Pt3Sn/Re(0001) at −1% strain, 200 °C by RPBE energies in a Boltzmann average over cells with 0 to 3 CO => CO coverage 0.00 ML
cation-first Al3InAsSb3/Ga3InSb4 interface with Ga3InSb4 under −2.2% strain by VASP (LAK) (remark: positive if it keeps its carrier in the second material) => valence band offset 0.543 eV, conduction band offset 0.147 eV
BiMo2Ta7 in No. 129, (001) face by r2SCAN+rVV10 => surface energy 0.28 J/m²
Y2SrO4 in No. 227 by r²SCAN => density 4.68 g/cm³, energy above competing phases 26 meV/atom, cohesive energy 6.66 eV/atom [measured: Y2SrO4 (Pnma): density = 5.28 g/cm³ (polycrystal, 298 K, 98.8% dense, geometric measurement)]
ATO-type SiO2 at 310 K and 1 bar, 20% Xe in Kr, emptied to 0.02 bar by VASP (rev-vdW-DF2) => working capacity 0.390 mmol/g
Au deposited on strained Pd(100) (ε = −2%) at 300 K with a flux of 0.1 ML/s by VASP (PBE) => terrace barrier 0.552 eV, descent barrier 0.488 eV, log10 of the islands per cm² 12.77, seed left bare at 1 ML 7.49 %, atoms swapped into the seed 0.0 %
SiH2I2 model by Quantum ESPRESSO (B86bPBE-XDM) => lattice energy 65.9 kJ/mol, molar volume 73.2 cm³/mol, density 3.88 g/cm³
Sr3H2(BH4)2F2 in C2/m, site: Sr1 by a calculation of Ce³⁺'s light (PBEsol ΔSCF and a learned potential's force constants) => width of each of Ce³⁺'s two emission bands at 300 K 383 meV